Relaxed structures from a DFT study of Na on Si's site in HfSiO4 (I41/amd)

They can include metastable forms and reference structures, such as a clean host or a free molecule. Learned potentials proposed many of the starting structures, and made any amorphous part.

A periodic cell (Hf42NaO168Si41, charge +1), relaxed in r2SCAN with forces of up to 0.13 eV/Å left:
252
Lattice="-13.1625 0 5.9708 -6.5812 -13.1625 0 3.2906 3.2906 14.927" pbc="T T T"
O -4.522 -8.258 0.338
Si -3.301 -4.93 0.74
O -6.906 -10.147 0.872
O -6.384 -12.725 1.299
O -3.302 -6.151 1.821
O -3.304 -3.723 1.83
O -9.836 -12.705 1.879
Na -5.438 -10.397 2.196
Si -6.594 -4.929 2.229
Hf -3.298 -1.661 2.244
O -6.696 -12.311 2.594
O -5.385 -8.261 2.642
O -7.841 -8.186 2.642
O -1.222 -1.668 2.659
O -5.37 -1.625 2.658
O -12.021 -11.516 3.317
O -7.805 -4.94 3.319
O -5.378 -4.95 3.314
Hf -10.066 -11.512 3.7
Si -6.624 -8.254 3.708
Hf -9.886 -4.931 3.733
Hf -3.302 -4.943 3.733
Si -6.591 -1.642 3.733
O -9.892 -9.461 4.131
O -9.894 -7.016 4.136
O -3.302 -7.041 4.129
O -3.3 -2.861 4.139
O -3.298 -0.421 4.146
O -9.882 -2.857 4.153
O -6.618 -9.569 4.693
O -13.177 -9.45 4.807
O -6.587 -7.066 4.818
O -13.171 -7.015 4.813
O -6.588 -2.866 4.804
O -6.593 -0.425 4.813
O -0.117 -0.48 4.907
Hf -13.212 -11.522 5.241
Si -9.88 -8.237 5.209
Hf -13.172 -4.932 5.219
Hf -6.596 -4.948 5.206
Si -9.883 -1.647 5.24
Si -3.3 -1.648 5.224
Hf -6.505 -11.587 5.376
O -8.636 -11.528 5.474
O -15.247 -11.529 5.646
O -11.091 -11.518 5.617
O -11.099 -4.941 5.639
O -8.666 -4.949 5.63
O -4.52 -4.948 5.621
O -2.088 -4.947 5.624
O -17.695 -11.468 5.694
O -4.531 -8.262 6.288
O -15.253 -8.238 6.305
O -11.09 -8.242 6.295
O -8.651 -8.246 6.276
O -11.084 -1.671 6.341
O -8.659 -1.652 6.309
O -2.093 -1.681 6.315
O -4.521 -1.643 6.294
Si -9.818 -11.523 6.646
Si -16.445 -11.55 6.724
Hf -13.164 -8.229 6.705
Hf -6.589 -8.22 6.717
Si -9.88 -4.953 6.713
Si -3.304 -4.944 6.702
Hf -6.59 -1.658 6.714
Hf -13.157 -1.694 6.756
O -13.169 -10.31 7.127
O -6.551 -10.314 7.144
O -13.173 -6.171 7.128
O -6.599 -6.163 7.113
O -13.165 -3.743 7.136
O -6.599 -3.73 7.109
O -6.581 0.427 7.125
O 0.034 0.428 7.183
O -9.805 -10.311 7.734
O -3.223 0.43 7.733
O -16.449 -10.344 7.836
O -9.876 -6.176 7.785
O -3.307 -6.162 7.776
O -9.877 -3.743 7.801
O -3.307 -3.723 7.778
O -9.854 0.41 7.821
Si -13.123 -11.525 8.204
Hf -16.439 -8.191 8.2
Hf -9.872 -8.241 8.195
Hf -3.297 -8.225 8.216
Si -13.172 -4.963 8.212
Si -6.6 -4.942 8.192
Hf -9.876 -1.684 8.222
Hf -3.295 -1.643 8.195
Si 0.033 1.654 8.26
O -14.384 -8.246 8.619
O -11.949 -8.249 8.611
O -7.797 -8.234 8.606
O -5.375 -8.222 8.615
O -7.8 -1.652 8.615
O -5.37 -1.633 8.609
O -1.215 -1.648 8.624
O -11.947 -1.669 8.676
O -14.335 -11.536 9.299
O -11.904 -11.518 9.269
O -14.393 -4.957 9.284
O -11.955 -4.963 9.287
O -7.813 -4.944 9.275
O -5.381 -4.939 9.258
O -1.195 1.657 9.305
O 1.244 1.662 9.331
O -18.641 -11.955 9.49
Hf -16.326 -11.595 9.733
Hf -9.837 -11.515 9.679
Si -13.161 -8.245 9.695
Si -6.588 -8.224 9.701
Hf -9.882 -4.961 9.704
Hf -3.305 -4.917 9.666
Si -13.185 -1.647 9.734
Si -6.583 -1.641 9.694
Si 0.001 -1.637 9.709
O -16.487 -9.491 10.107
O -9.869 -9.452 10.095
O -9.879 -7.027 10.105
O -3.299 -6.985 10.112
O -9.873 -2.888 10.122
O -3.304 -2.83 10.086
O -9.818 -0.463 10.134
O -3.29 -0.407 10.088
O -13.162 -9.464 10.773
O -6.588 -9.438 10.784
O -13.171 -7.03 10.773
O -6.598 -7.002 10.77
O -13.174 -2.887 10.789
O -6.591 -2.856 10.767
O -6.581 -0.423 10.775
O 0.008 -0.418 10.786
Si -16.473 -8.263 11.183
Si -9.878 -8.24 11.188
Si -3.306 -8.195 11.204
Hf -13.169 -4.956 11.188
Hf -6.6 -4.932 11.17
Si -9.868 -1.681 11.211
Si -3.297 -1.62 11.178
Hf -6.529 1.639 11.215
Hf 0.014 1.655 11.231
O -4.53 -4.859 11.544
O -2.079 -4.838 11.535
O -17.616 -11.527 11.61
O -15.201 -11.534 11.614
O -11.101 -4.948 11.604
O -8.673 -4.947 11.602
O -2.064 1.649 11.606
O -4.487 1.65 11.605
O 2.082 1.707 11.668
O -15.253 -8.249 12.259
O -11.099 -8.243 12.263
O -8.668 -8.231 12.276
O -4.531 -8.193 12.27
O -8.659 -1.661 12.291
O -11.1 -1.648 12.27
O -4.516 -1.612 12.255
O -2.079 -1.615 12.256
Si -3.299 -4.84 12.595
Hf -13.174 -8.236 12.681
Hf -6.593 -8.229 12.684
Si -9.887 -4.94 12.685
Hf -13.178 -1.691 12.71
Hf -6.584 -1.643 12.683
Hf -0.011 -1.643 12.69
Si -9.826 1.642 12.713
Si -3.274 1.658 12.688
O -13.16 -10.307 13.105
O -6.609 -10.303 13.104
O -13.168 -6.169 13.088
O -6.59 -6.148 13.096
O -13.166 -3.741 13.093
O -6.635 -3.709 13.069
O -6.577 0.433 13.108
O 0.005 0.432 13.12
O -3.268 -6.083 13.598
O -3.316 -3.658 13.708
O -16.435 -10.3 13.778
O -9.868 -10.291 13.769
O -9.893 -6.154 13.765
O -9.89 -3.719 13.764
O -9.859 0.427 13.781
O -3.285 0.448 13.773
Hf -9.885 -8.221 14.175
Hf -3.351 -8.067 14.238
Si -13.171 -4.957 14.171
Si -6.64 -4.916 14.154
Hf -9.875 -1.643 14.19
Hf -3.3 -1.614 14.178
Si -6.582 1.646 14.194
Si 0 1.654 14.195
O -5.412 -8.312 14.561
O -14.39 -8.229 14.584
O -11.96 -8.23 14.59
O -7.825 -8.214 14.632
O -11.946 -1.651 14.599
O -7.807 -1.634 14.598
O -5.377 -1.632 14.588
O -1.225 -1.634 14.589
O -14.393 -4.943 15.232
O -5.435 -4.837 15.228
O -11.961 -4.939 15.257
O -7.841 -4.947 15.25
O -7.799 1.649 15.278
O -5.367 1.652 15.27
O -1.214 1.666 15.279
O 1.212 1.658 15.285
Hf -3.376 -4.923 15.545
Si -13.179 -8.225 15.669
Si -6.577 -8.227 15.675
Hf -9.897 -4.928 15.673
Si -6.59 -1.627 15.674
Hf -9.858 1.668 15.722
Hf -3.299 1.657 15.676
O -16.463 -9.417 16.093
O -9.908 -9.437 16.091
O -9.917 -7 16.091
O -9.88 -2.849 16.091
O -3.308 -2.83 16.061
O -9.879 -0.408 16.108
O -3.298 -0.402 16.098
O -13.184 -7.004 16.743
O -13.179 -9.436 16.758
O -6.558 -7.022 16.779
O -13.161 -2.853 16.757
O -6.609 -2.84 16.759
O -6.588 -0.414 16.759
Hf -6.594 -4.907 17.145
Si -9.957 -8.219 17.153
Hf -13.175 -4.929 17.15
Si -9.883 -1.633 17.174
Hf -6.59 1.658 17.185
O -11.103 -4.925 17.579
O -8.668 -4.944 17.577
O -8.662 1.701 17.626
O -4.519 1.657 17.587
O -15.249 -8.207 18.245
O -11.139 -8.222 18.256
O -11.096 -1.64 18.257
O -8.668 -1.637 18.256
Hf -13.218 -8.218 18.657
Si -9.885 -4.937 18.656
Si -9.868 1.718 18.731
O -13.181 -6.148 19.057
O -13.184 -3.717 19.079
O -6.604 2.873 19.102
O -9.869 0.453 19.764
O -9.866 2.9 19.869
Si -13.185 -4.942 20.148
O -11.95 -1.645 20.571

A periodic cell (Hf42NaO168Si41, charge +3), relaxed in r2SCAN with forces of up to 0.13 eV/Å left:
252
Lattice="-13.1625 0 5.9708 -6.5812 -13.1625 0 3.2906 3.2906 14.927" pbc="T T T"
O -4.528 -8.248 0.359
Si -3.281 -4.924 0.743
O -6.766 -10.576 1.115
O -9.86 -12.719 1.828
O -3.29 -6.146 1.824
O -3.271 -3.716 1.831
O -7.084 -11.765 2.036
Si -6.577 -4.906 2.25
Hf -3.3 -1.645 2.24
O -7.809 -8.208 2.64
O -1.186 -1.597 2.609
O -5.4 -8.253 2.654
O -5.361 -1.63 2.657
Na -5.457 -10.445 2.814
O -11.975 -11.509 3.305
O -7.698 -11.392 3.262
O -7.792 -4.925 3.324
O -5.357 -4.932 3.321
Hf -9.952 -11.507 3.672
Hf -9.866 -4.934 3.733
Hf -3.289 -4.927 3.742
Si -6.581 -1.637 3.733
Si -6.626 -8.19 3.753
O -9.877 -9.444 4.121
O -9.872 -7.012 4.135
O -3.298 -7.04 4.126
O -3.264 -2.846 4.131
O -3.272 -0.414 4.133
O -9.87 -2.857 4.156
O -13.184 -9.454 4.802
O -6.569 -9.468 4.777
O -13.171 -7.03 4.807
O -6.594 -6.997 4.83
O -6.576 -2.853 4.812
O -6.594 -0.421 4.81
O -0.101 -0.389 4.833
Hf -13.183 -11.522 5.213
Si -9.87 -8.231 5.212
Hf -13.155 -4.983 5.195
Hf -6.579 -4.913 5.232
Si -9.87 -1.643 5.236
Si -3.274 -1.633 5.218
Hf -6.738 -11.516 5.4
O -15.271 -11.506 5.644
O -11.12 -11.515 5.618
O -8.727 -11.497 5.553
O -11.092 -4.947 5.637
O -8.653 -4.936 5.638
O -4.5 -4.925 5.627
O -2.071 -4.926 5.624
O -17.76 -11.571 5.669
O -15.256 -8.253 6.319
O -11.084 -8.235 6.293
O -8.644 -8.234 6.283
O -4.51 -8.246 6.287
O -11.089 -1.651 6.327
O -8.656 -1.637 6.32
O -4.494 -1.637 6.292
O -2.061 -1.647 6.304
Si -16.505 -11.539 6.682
Si -9.909 -11.511 6.697
Hf -13.147 -8.243 6.703
Hf -6.583 -8.192 6.741
Si -9.872 -4.952 6.712
Si -3.285 -4.922 6.709
Hf -6.557 -1.653 6.713
Hf -13.156 -1.832 6.752
O -13.1 -10.305 7.112
O -13.164 -6.19 7.124
O -6.569 -6.142 7.136
O -13.147 -3.778 7.142
O -6.569 -3.716 7.127
O -6.522 0.423 7.118
O -6.681 -10.285 7.188
O 0 0.453 7.166
O -16.537 -10.349 7.817
O -9.836 -10.298 7.77
O -9.867 -6.163 7.793
O -3.288 -6.142 7.779
O -9.884 -3.733 7.794
O -3.284 -3.711 7.794
O -9.874 0.434 7.808
O -3.243 0.432 7.762
Si -12.972 -11.521 8.166
Hf -16.414 -8.174 8.203
Hf -9.865 -8.229 8.203
Hf -3.284 -8.194 8.188
Si -13.158 -5.004 8.225
Si -6.574 -4.925 8.217
Hf -9.832 -1.695 8.213
Hf -3.27 -1.641 8.205
Si -6.556 -11.501 8.267
O -14.37 -8.262 8.622
O -11.938 -8.243 8.615
O -7.794 -8.201 8.621
O -5.363 -8.229 8.616
O -7.763 -1.649 8.609
O -5.338 -1.635 8.62
O -1.193 -1.643 8.62
O -11.954 -1.52 8.612
O -14.161 -11.505 9.275
O -11.81 -11.523 9.279
O -14.378 -4.962 9.287
O -11.941 -4.962 9.289
O -7.795 -4.924 9.288
O -5.36 -4.925 9.297
O -1.174 1.631 9.34
O 1.267 1.671 9.304
Hf -16.067 -11.586 9.579
Si -13.146 -8.243 9.703
Si -6.579 -8.219 9.704
Hf -9.864 -4.956 9.706
Hf -3.29 -4.911 9.699
Si -13.169 -1.586 9.712
Si -6.551 -1.639 9.701
Si 0.022 -1.639 9.705
Hf -3.21 1.647 9.713
O -16.439 -9.492 10.083
O -9.848 -9.446 10.11
O -9.877 -7.016 10.112
O -3.29 -6.986 10.087
O -9.889 -2.868 10.102
O -3.279 -2.851 10.119
O -9.701 -0.458 10.08
O -3.256 -0.419 10.111
O -17.98 -11.719 10.486
O -13.139 -9.464 10.78
O -6.578 -9.438 10.784
O -13.161 -7.021 10.776
O -6.58 -7.003 10.782
O -6.565 -2.85 10.785
O -13.141 -2.836 10.753
O -6.554 -0.413 10.776
O 0.039 -0.422 10.788
Si -3.295 -8.202 11.149
Si -16.453 -8.265 11.175
Si -9.876 -8.23 11.19
Hf -13.156 -4.937 11.187
Hf -6.581 -4.929 11.197
Si -9.835 -1.653 11.185
Si -3.273 -1.632 11.194
Hf -6.457 1.642 11.232
Hf 0.031 1.647 11.233
O -15.246 -11.551 11.558
O -11.088 -4.935 11.601
O -8.654 -4.933 11.605
O -4.506 -4.935 11.626
O -2.076 -4.932 11.624
O -4.455 1.652 11.626
O -2.034 1.654 11.631
O 2.101 1.708 11.673
O -17.777 -11.172 11.846
O -4.509 -8.199 12.239
O -11.081 -1.579 12.23
O -15.236 -8.251 12.253
O -11.091 -8.236 12.271
O -8.663 -8.222 12.273
O -8.639 -1.668 12.282
O -4.49 -1.623 12.276
O -2.061 -1.633 12.28
Hf -13.159 -8.219 12.684
Hf -6.616 -8.227 12.674
Si -9.873 -4.931 12.681
Si -3.291 -4.906 12.699
Hf -13.156 -1.663 12.691
Hf -6.563 -1.651 12.692
Hf 0.008 -1.65 12.691
Si -9.758 1.664 12.737
Si -3.242 1.663 12.71
O -13.166 -10.31 13.101
O -6.573 -10.303 13.108
O -6.578 -6.156 13.106
O -13.171 -6.146 13.09
O -13.158 -3.717 13.084
O -6.578 -3.717 13.1
O -6.57 0.437 13.103
O 0.023 0.427 13.115
O -16.386 -10.288 13.783
O -9.85 -10.286 13.781
O -9.875 -6.143 13.764
O -3.292 -6.113 13.82
O -9.884 -3.708 13.755
O -3.293 -3.696 13.787
O -9.847 0.427 13.75
O -3.264 0.446 13.781
Hf -3.345 -8.164 14.045
Hf -9.877 -8.213 14.177
Si -13.168 -4.932 14.174
Si -6.592 -4.934 14.176
Hf -9.854 -1.653 14.177
Hf -3.28 -1.607 14.173
Si -6.57 1.645 14.198
Si 0.016 1.645 14.192
O -5.371 -8.288 14.549
O -14.381 -8.218 14.581
O -11.952 -8.225 14.587
O -7.8 -8.222 14.587
O -11.931 -1.638 14.58
O -7.787 -1.632 14.595
O -5.353 -1.634 14.597
O -1.209 -1.639 14.598
O -14.382 -4.925 15.259
O -11.953 -4.929 15.253
O -7.805 -4.926 15.258
O -5.372 -4.926 15.26
O -7.79 1.64 15.28
O 1.24 1.64 15.271
O -5.355 1.652 15.27
O -1.196 1.655 15.276
Si -6.571 -8.23 15.649
Si -13.168 -8.221 15.665
Hf -9.886 -4.927 15.661
Hf -3.334 -4.831 15.684
Si -6.572 -1.633 15.676
Hf -9.842 1.66 15.73
Hf -3.283 1.661 15.68
O -16.448 -9.428 16.071
O -9.886 -9.435 16.084
O -9.892 -6.998 16.079
O -9.869 -2.85 16.077
O -3.288 -2.841 16.095
O -9.863 -0.408 16.1
O -3.282 -0.414 16.089
O -6.578 -7.01 16.73
O -13.173 -9.435 16.755
O -13.171 -7.008 16.751
O -13.151 -2.856 16.758
O -6.574 -2.854 16.752
O -6.58 -0.421 16.763
Si -9.903 -8.215 17.149
Hf -13.17 -4.929 17.163
Hf -6.614 -4.922 17.156
Si -9.865 -1.64 17.163
Hf -6.567 1.648 17.185
O -11.105 -4.939 17.573
O -8.67 -4.941 17.572
O -8.646 1.71 17.642
O -4.505 1.653 17.583
O -15.257 -8.201 18.225
O -11.107 -8.222 18.244
O -8.651 -1.65 18.247
O -11.076 -1.651 18.251
Hf -13.168 -8.228 18.633
Si -9.889 -4.95 18.646
Si -9.854 1.694 18.736
O -13.196 -6.172 19.088
O -13.171 -3.728 19.087
O -6.581 2.874 19.092
O -9.856 0.427 19.764
O -9.869 2.878 19.906
Si -13.185 -4.949 20.159
O -11.93 -1.648 20.57

A periodic cell (Hf42NaO168Si41, charge -2, atomic moments summing to 0.9 μB), relaxed in r2SCAN:
252
Lattice="-13.1625 0 5.9708 -6.5812 -13.1625 0 3.2906 3.2906 14.927" pbc="T T T"
O -4.494 -8.213 0.32
O -6.577 -13.025 0.527
Si -3.284 -4.942 0.752
O -6.579 -10.259 0.904
O -9.816 -12.754 1.805
O -3.286 -6.16 1.828
O -3.284 -3.727 1.835
Na -6.589 -11.913 2.154
Si -6.58 -4.945 2.234
Hf -3.293 -1.632 2.24
O -1.201 -1.644 2.639
O -7.805 -8.241 2.656
O -5.358 -8.242 2.655
O -5.362 -1.65 2.654
O -11.966 -11.535 3.338
O -7.797 -4.933 3.318
O -5.365 -4.931 3.317
O -7.909 -11.466 3.582
Si -6.581 -8.235 3.722
Hf -9.864 -4.948 3.728
Hf -3.299 -4.945 3.728
Si -6.578 -1.653 3.734
Hf -9.794 -11.51 3.82
O -9.856 -2.877 4.136
O -9.909 -9.422 4.166
O -9.873 -6.998 4.164
O -3.297 -6.997 4.162
O -3.277 -2.875 4.151
O -3.306 -0.454 4.151
O -13.167 -9.457 4.816
O -13.156 -7.028 4.803
O -6.583 -6.991 4.787
O -6.58 -2.871 4.809
O -0.001 -0.47 4.836
O -6.587 -0.445 4.82
O -6.583 -9.386 4.864
Hf -6.587 -11.487 5.141
Hf -13.162 -11.535 5.223
Si -9.883 -8.216 5.242
Hf -13.162 -4.991 5.22
Hf -6.585 -4.949 5.218
Si -9.877 -1.666 5.223
Si -3.293 -1.658 5.232
O -17.638 -11.488 5.59
O -11.096 -4.943 5.645
O -8.663 -4.931 5.643
O -4.512 -4.927 5.637
O -2.073 -4.93 5.641
O -15.23 -11.529 5.655
O -11.13 -11.522 5.696
O -8.684 -11.519 5.792
O -15.227 -8.235 6.297
O -11.099 -8.224 6.323
O -8.672 -8.217 6.328
O -4.496 -8.217 6.327
O -11.091 -1.736 6.295
O -4.512 -1.658 6.31
O -2.082 -1.653 6.319
O -8.659 -1.647 6.303
Si -16.469 -11.513 6.724
Hf -13.169 -8.282 6.727
Hf -6.585 -8.243 6.713
Si -9.878 -4.935 6.724
Si -3.293 -4.929 6.71
Hf -13.163 -1.829 6.744
Hf -6.584 -1.65 6.718
Si -9.926 -11.517 6.783
O -13.171 -10.324 7.15
O -13.161 -6.231 7.135
O -6.594 -6.155 7.12
O -13.161 -3.843 7.144
O -6.595 -3.722 7.127
O -6.589 0.406 7.148
O -6.589 -10.276 7.164
O -0.006 0.403 7.164
O -16.447 -10.296 7.796
O -9.879 -6.152 7.803
O -3.288 -6.144 7.785
O -9.879 -3.724 7.809
O -3.296 -3.715 7.793
O -9.929 0.409 7.774
O -9.933 -10.295 7.859
O -3.352 0.423 7.855
Si -13.177 -11.541 8.231
Si -6.587 -11.517 8.198
Hf -16.471 -8.253 8.215
Hf -9.875 -8.23 8.229
Hf -3.291 -8.222 8.219
Si -13.163 -5.042 8.232
Si -6.592 -4.942 8.2
Hf -9.87 -1.63 8.211
Hf -3.294 -1.636 8.222
O -14.383 -8.242 8.632
O -11.948 -8.244 8.646
O -7.806 -8.225 8.636
O -5.363 -8.219 8.635
O -7.803 -1.657 8.623
O -5.372 -1.656 8.628
O -1.219 -1.655 8.631
O -11.962 -1.644 8.61
O -14.374 -11.539 9.313
O -11.951 -11.527 9.307
O -14.381 -4.991 9.299
O -11.946 -4.992 9.301
O -7.804 -4.937 9.285
O -5.372 -4.939 9.268
O -1.221 1.644 9.296
O 1.216 1.646 9.284
O -18.427 -11.467 9.55
Hf -9.881 -11.511 9.727
Si -13.172 -8.244 9.715
Si -6.584 -8.226 9.707
Hf -9.872 -4.939 9.708
Hf -3.291 -4.918 9.672
Si -13.163 -1.659 9.716
Si -6.588 -1.652 9.705
Si 0.002 -1.647 9.702
Hf -16.542 -11.508 9.789
O -16.423 -9.422 10.138
O -9.866 -9.438 10.146
O -9.871 -7.008 10.129
O -3.287 -6.989 10.081
O -9.888 -2.875 10.126
O -3.293 -2.84 10.103
O -9.86 -0.453 10.121
O -3.287 -0.419 10.135
O -13.163 -9.45 10.803
O -6.58 -9.442 10.788
O -13.168 -7.024 10.793
O -6.603 -7.001 10.774
O -13.162 -2.898 10.762
O -6.597 -2.869 10.778
O -6.582 -0.442 10.79
O -0.001 -0.432 10.779
Si -16.448 -8.213 11.211
Si -9.867 -8.219 11.214
Si -3.291 -8.189 11.183
Hf -13.164 -4.951 11.208
Hf -6.584 -4.938 11.188
Si -9.872 -1.656 11.204
Si -3.291 -1.638 11.203
Hf -6.595 1.637 11.19
Hf -0.004 1.645 11.181
O -4.512 -4.859 11.549
O -11.089 -4.943 11.617
O -8.66 -4.933 11.608
O -2.066 -4.857 11.55
O -4.508 1.645 11.621
O -2.072 1.648 11.621
O -15.201 -11.521 11.666
O -17.65 -11.522 11.762
O -4.531 -8.13 12.221
O -15.231 -8.214 12.293
O -11.086 -8.219 12.288
O -8.653 -8.219 12.294
O -11.083 -1.653 12.29
O -8.654 -1.655 12.283
O -4.512 -1.636 12.272
O -2.068 -1.638 12.271
Si -3.289 -4.83 12.617
Hf -13.16 -8.237 12.701
Hf -6.571 -8.224 12.7
Si -9.871 -4.94 12.693
Hf -13.164 -1.622 12.691
Hf -6.578 -1.647 12.691
Hf -0.007 -1.647 12.685
Si -3.291 1.645 12.697
Si -9.825 1.644 12.75
O -13.146 -10.301 13.118
O -6.559 -10.313 13.101
O -13.15 -6.155 13.103
O -6.591 -6.138 13.084
O -13.154 -3.719 13.096
O -6.585 -3.715 13.096
O -6.57 0.42 13.114
O -0.01 0.42 13.09
O -3.289 -6.066 13.622
O -3.288 -3.653 13.722
O -16.393 -10.297 13.825
O -9.871 -10.299 13.773
O -9.871 -6.156 13.772
O -9.87 -3.726 13.773
O -9.811 0.421 13.824
O -3.286 0.432 13.777
Hf -3.289 -8.081 14.135
Hf -9.861 -8.23 14.199
Si -13.151 -4.932 14.175
Si -6.586 -4.932 14.176
Hf -9.868 -1.654 14.19
Hf -3.288 -1.648 14.206
Si -6.568 1.64 14.186
Si 0.007 1.629 14.177
O -5.396 -8.198 14.547
O -14.374 -8.223 14.601
O -11.942 -8.234 14.601
O -7.805 -8.236 14.617
O -11.94 -1.655 14.602
O -7.796 -1.663 14.601
O -5.367 -1.645 14.596
O -1.203 -1.634 14.593
O -14.372 -4.932 15.241
O -5.375 -4.922 15.249
O -11.939 -4.931 15.259
O -7.805 -4.938 15.252
O -7.777 1.641 15.273
O -5.353 1.639 15.267
O -1.211 1.65 15.258
O 1.22 1.558 15.251
Hf -3.289 -5.049 15.632
Si -13.158 -8.229 15.681
Si -6.563 -8.223 15.683
Hf -9.862 -4.95 15.679
Si -6.579 -1.66 15.678
Hf -9.867 1.639 15.678
Hf -3.283 1.647 15.677
O -16.454 -9.44 16.116
O -9.879 -9.448 16.095
O -9.88 -7.019 16.096
O -9.87 -2.878 16.096
O -3.289 -2.849 16.076
O -9.872 -0.453 16.09
O -3.289 -0.415 16.101
O -13.144 -7.001 16.742
O -13.167 -9.448 16.757
O -6.59 -7.005 16.753
O -13.15 -2.862 16.752
O -6.585 -2.871 16.762
O -6.576 -0.439 16.752
Si -9.873 -8.235 17.183
Hf -6.561 -4.965 17.171
Hf -13.156 -4.938 17.159
Si -9.871 -1.661 17.171
Hf -6.573 1.639 17.165
O -11.093 1.565 17.549
O -11.082 -4.943 17.579
O -8.652 -4.945 17.578
O -8.649 1.563 17.552
O -4.504 1.645 17.584
O -11.107 -8.236 18.247
O -15.213 -8.133 18.192
O -11.084 -1.654 18.255
O -8.658 -1.653 18.255
Si -9.873 1.607 18.616
Hf -13.171 -8.225 18.673
Si -9.865 -4.958 18.656
O -13.152 -6.138 19.054
O -13.151 -3.713 19.068
O -6.604 2.844 19.072
O -9.873 2.993 19.438
O -9.872 0.441 19.751
Si -13.155 -4.933 20.147
O -11.936 -1.658 20.57
